Crystal; Symmetry; Case; Functional; Result; experiment
lanthanum diiodide; P6₃/mmc; -; r2SCAN+rVV10; volume 40.5 Å³/atom; LaI2 (I4/mmm): volume = 35.81 Å³/atom (diffraction)
Ni₃Pt; P6₃/mmc; -; DFT (PBE); "largest atomic moment 0.74 μB; magnetisation 0.59 T; size of the spin polarisation at Fermi level 83 %; lead of parallel spins over the best other order 31 meV per magnetic atom"; Ni0.75Pt0.25 (alloy): saturation moment per atom = 0.44 μB
tricadmium tellurate; R3; -; hybrid DFT (HSE06); calculated least direct gap 2.35 eV; -
RbZnSb; P6̄m2; -; DFT (PBE); "density 4.33 g/cm³; cohesive energy 1.92 eV/atom"; -
Li₂AlCrO₄; C2/m; -; PBEsol+U+V (U and V by linear response); band gap by PBEsol+U+V 4.88 eV; -
Y2Se3; Cmmm; -; r2SCAN+rVV10; "density 4.90 g/cm³; cohesive energy 5.35 eV/atom; states at Fermi level 0.123 per eV per atom"; Y2Se3 (Fddd): density = 5.13 g/cm³
Th2HfO6; P-3m1; -; DFT (r2SCAN); formation energy -3.96 eV/atom; -
Ti₂CuP; P2₁/m; -; DFT (r2SCAN); magnetic moment 0.00 μB/atom; -
SrHfF₆; Fm3̄m; -; hybrid DFT (HSE06); volume 21.7 Å³/atom; SrHfF6 (P21/c): volume = 15.94 Å³/atom (293 K, diffraction)
TaRhSn; P-62m; -; r2SCAN+rVV10; "density 13.04 g/cm³; energy above competing phases 265 meV/atom; cohesive energy 6.08 eV/atom; states at Fermi level 0.76 per eV per atom"; -
spinel ferrous chromite; -; -; DFT (PBE); "density 5.04 g/cm³; energy above competing phases 31 meV/atom; cohesive energy 5.36 eV/atom; states at Fermi level 0.79 per eV per atom"; density = 5000 kg/m³
Rb₂Ac₃AsS₄; R3̄m; -; r2SCAN+rVV10; "density 5.37 g/cm³; energy above competing phases 3 meV/atom; cohesive energy 4.95 eV/atom"; -
LiLa2IrO6; P21/c; -; DFT (r2SCAN); formation energy -2.58 eV/atom; -
FeNi₂Sn₂; P3m1; -; DFT (r2SCAN); volume 15.9 Å³/atom; -
vanadium(II) selenide; P6₃/mmc; -; DFT (r2SCAN); "density 5.86 g/cm³; cohesive energy 4.66 eV/atom"; -
LiCaYF6; P3; -; r2SCAN, quasi-harmonic to first order; "mean linear thermal expansion at 300 K by r2SCAN 26.2 10⁻⁶/K; mean Grüneisen parameter at 300 K by r2SCAN 2.04; thermal pressure coefficient at 300 K by r2SCAN 6.35 MPa/K"; -
Ba₄CuO₅; P2₁/m; -; DFT (r2SCAN); "largest atomic moment 0.50 μB; magnetisation 0.00 T; lead of parallel spins over the best other order -88 meV per magnetic atom"; -
ScU₂B₃N₃; Cmcm; -; DFT (r2SCAN); "density 9.85 g/cm³; cohesive energy 6.62 eV/atom; states at Fermi level 0.364 per eV per atom"; -
CsPd₂P₂; Cmcm; -; r2SCAN+rVV10; volume 24.3 Å³/atom; -
YRhGe₂; Pnma; -; DFT (r2SCAN); formation energy -0.81 eV/atom; -
PdTcBr₆; C2/m; -; r2SCAN+rVV10; magnetic moment 0.00 μB/atom; -
AgBe3AlTe5; P1; -; hybrid DFT (HSE06); magnetic moment 0.00 μB/atom; -
As₃PTe₂S₃; P2₁/m; -; r2SCAN+D4; magnetic moment 0.00 μB/atom; -
Mg2Hf3Ta2O13; P-1; no spin; hybrid DFT (HSE06); "calculated least direct gap 4.70 eV; density 6.93 g/cm³"; -